First-principles data

DFT (PBE) predicts that Mg6HgSn in P4/mmm has a unit-cell parameter a of 4.435 Å, a lattice parameter c of 9.004 Å, a ρ of 4.361 g cm⁻³ and a ⟨d_NN⟩ of 3.133 Å.

DFT (PBEsol) gives CoCu intermetallic in P6̄m2, No. 187 (ε_[112̄0] = +1.6%, uniaxial) a unit-cell parameter a of 2.453 Å, a lattice parameter c of 4.153 Å, a ρ of 9.291 g cm⁻³, a ⟨d_NN⟩ of 2.453 Å, a shortest bond length from Co to its first coordination sphere of 2.453 Å and a distance from Co to its farthest first-shell neighbor of 2.527 Å.

DFT (PBEsol) gives GeSi5 in P2/m (at 2 GPa) a unit-cell parameter a of 6.649 Å, a length of lattice vector b of 3.844 Å, a lattice parameter c of 9.401 Å, a ρ of 2.945 g cm⁻³, a ⟨d_NN⟩ of 2.341 Å and a shortest bond length from Ge to its first coordination sphere of 2.368 Å.

DFT (PBEsol) predicts that PrNi₂Si₃ (praseodymium nickel silicide) in P6/mmm, No. 191 has a unit-cell parameter a of 5.104 Å, a lattice parameter c of 3.771 Å, a ρ of 6.684 g cm⁻³ and a ⟨d_NN⟩ of 2.485 Å.

r²SCAN+rVV10 predicts that Si7C6Ge in R3m has a unit-cell parameter a of 3.053 Å, a lattice parameter c of 62.35 Å, a ρ of 3.378 g cm⁻³, a ⟨d_NN⟩ of 1.919 Å, a shortest bond length from Ge to its first coordination sphere of 2.486 Å and a distance from Ge to its farthest first-shell neighbor of 2.486 Å.

DFT (PBEsol) gives Nb4CN3 in Imm2 a unit-cell parameter a of 2.957 Å, a length of lattice vector b of 11.39 Å, a lattice parameter c of 5.118 Å, a ρ of 8.203 g cm⁻³, a ⟨d_NN⟩ of 2.219 Å and a shortest bond length from C to its first coordination sphere of 2.217 Å.

rev-vdW-DF2 gives Bi₂FeAlO₆ (bismuth iron aluminum oxide) in Pmm2, No. 25 (remark: not the ground state) a unit-cell parameter a of 3.688 Å, a length of lattice vector b of 7.364 Å, a lattice parameter c of 4.707 Å, a ρ of 7.752 g cm⁻³ and a ⟨d_NN⟩ of 1.947 Å.

DFT-LDA predicts that Hg₂ZnTe₃ (mercury zinc telluride) in Imm2, No. 44 ((010)-plane biaxial strain: +0.75%) has a unit-cell parameter a of 4.471 Å, a length of lattice vector b of 13.22 Å, a lattice parameter c of 6.345 Å, a ρ of 7.519 g cm⁻³, a ⟨d_NN⟩ of 2.668 Å and a shortest bond length from Zn to its first coordination sphere of 2.599 Å.

PBE+D3(BJ) gives ordered W₀.₅Mo₀.₅SSe in P3m1, No. 156 ((0001)-plane biaxial strain: +1.5%) a unit-cell parameter a of 3.261 Å, a lattice parameter c of 12.36 Å, a ρ of 7.322 g cm⁻³, a ⟨d_NN⟩ of 2.458 Å, a shortest bond length from Se to its first coordination sphere of 2.530 Å and a distance from Se to its farthest first-shell neighbor of 2.538 Å.

DFT (PBE) gives Ti2CN in P-3m1 a unit-cell parameter a of 2.990 Å, a lattice parameter c of 5.140 Å, a ρ of 5.080 g cm⁻³, a ⟨d_NN⟩ of 2.147 Å, a shortest bond length from N to its first coordination sphere of 2.163 Å and a distance from N to its farthest first-shell neighbor of 2.163 Å.

DFT (PBEsol) gives OsTcO₆ (osmium technetium oxide) in P4/mmm, No. 123 (pressurized to 16 GPa) a unit-cell parameter a of 5.167 Å, a lattice parameter c of 3.648 Å, a ρ of 6.551 g cm⁻³, a ⟨d_NN⟩ of 1.824 Å, a shortest bond length from Os to its first coordination sphere of 1.824 Å and a relative volume change of -5.609 %.

DFT (PBEsol) gives Li₂MgPb intermetallic in Fm3̄m, No. 225 a unit-cell parameter a of 6.746 Å, a ρ of 5.310 g cm⁻³ and a ⟨d_NN⟩ of 2.921 Å. As measured, Li2MgPb (Fm-3m) has a = 6.781 Å (diffraction).

DFT (PBE) predicts that vanadium(III) nitride in P6₃mc, No. 186 ((0001)-plane biaxial strain: +1.5%) has a unit-cell parameter a of 3.051 Å, a lattice parameter c of 5.404 Å, a ρ of 4.951 g cm⁻³, a ⟨d_NN⟩ of 1.869 Å, a shortest bond length from V to its first coordination sphere of 1.869 Å and a distance from V to its farthest first-shell neighbor of 1.948 Å. As measured, unstrained VN (B1 rock-salt, Fm-3m) has a density of 6.04 g/cm³ (directly measured, not X-ray).

PBE+U gives Cs₂CrOF₄ in Cmcm, No. 63 a unit-cell parameter a of 6.390 Å, a length of lattice vector b of 15.35 Å and a lattice parameter c of 7.081 Å.

DFT-LDA gives ordered Si₀.₅Ge₀.₅ in Pmma, No. 51 a unit-cell parameter a of 3.896 Å, a length of lattice vector b of 3.901 Å, a lattice parameter c of 5.499 Å, a ρ of 4.002 g cm⁻³ and a ⟨d_NN⟩ of 2.369 Å.

DFT (PBE) gives La₅YO₉ (lanthanum yttrium oxide) in P3m1, No. 156 ((0001)-plane biaxial strain: +2.4%) a unit-cell parameter a of 3.992 Å, a lattice parameter c of 17.86 Å, a ρ of 6.247 g cm⁻³, a ⟨d_NN⟩ of 2.428 Å, a shortest bond length from La to its first coordination sphere of 2.382 Å and a distance from La to its farthest first-shell neighbor of 2.718 Å.